1. NaMnF4 in P21/c, no. 14, under biaxial strain of +2% in the (001) plane: DFT (PBE) largest single-site spin moment (m_max) 3.686 Bohr magnetons, strain energy E_s 1.678 meV atom⁻¹, mean biaxial stress (tension positive) 1.370 GPa; vs experiment: unstrained NaMnF4 (P21/c): ordered moment 3.5 μB (for Mn, 4 K, neutron powder diffraction)
2. Nd2MnO4 in Fmmm, no. 69, cell parameters taken from Nd2CoO4: r2SCAN meta-GGA (remark: doubtful: the result may have an error that comes from the set-up or the analysis) largest single-site spin moment (m_max) 3.116 Bohr magnetons